Simulation summary

Formula; Case; Theory; Remark; ω_max(Γ) [cm-1]; measured
zinc-blende AlN; +1.6% biaxial strain parallel to (110); PBE; without LO-TO splitting; 622; AlN (F-43m): highest zone-centre phonon 646 cm⁻¹ (film, infrared spectroscopic ellipsometry)